Simulation summary

crystal	symmetry	case	functional	remark	result	expt.
Si:Ga (N_Ga = 10^16.7 cm⁻³, T_growth = 1100 °C)	-	-	VASP (PBEsol with hybrid band edges)	-	log₁₀ of the free-hole density n_h in cm⁻³ 16.68	-
orthorhombic In2CrGeO8	Amm2	-	DFT-PBE	-	computed smallest direct gap 1.43 eV	-
trigonal Sr3P6O6N8	P-3	-	DFT-r2SCAN	-	ΔH_f -1.8 eV/atom	-
zinc-blende CuCl	F-43m	-	r2SCAN+rVV10	-	total magnetic moment per atom 0.0 μ_B/atom	-
fourfold-coordinated vacancy adjacent to one Mg dopant in polar HfO2 at Δμ(O) = −3 eV	-	-	our DFT code (r2SCAN, Freysoldt)	Fermi level 2 eV below the conduction edge	ΔE_f 2.56 eV	-
tetragonal TiCoGa5	P4/mmm	-	BEEF-vdW	-	ρ_calc 6.87 g/cc; total density of states (TDOS) at E_F 0.44 per eV per atom	-
rhombohedral CaSn(BO3)2	R-3	-	r2SCAN+rVV10, averaged at 300 K	-	average hole effective mass 3.20 m₀	-
LiAlSi2N4	I-42m	-	DFT-r2SCAN	-	ΔH_f -1.3 eV/atom	-
tetragonal HfIrPd2	P4/mmm	(1 1 1) slab	RPBE	-	DFT-RPBE adsorption energy E_ads of C 1.88 eV	-
K2Ba2Ta3O10	I4/mmm	-	DFT-r2SCAN	-	total magnetic moment per atom 0.0 μ_B/atom	-
system with formula SiF2I(CH3)	-	-	Quantum ESPRESSO (B86bPBE-XDM)	-	E_lattice 45.4 kJ mol⁻¹; molar volume 79.8 cm³/mol; mass density (ρ) 2.61 g/cc	-
monoclinic sodium gadolinium sulfide (NaGdS2)	C2/m	-	DFT-HSE06	-	computed smallest direct gap 3.17 eV	NaGdS2 (R-3m): band gap = 3.76 eV (doped, band edge in photoluminescence excitation)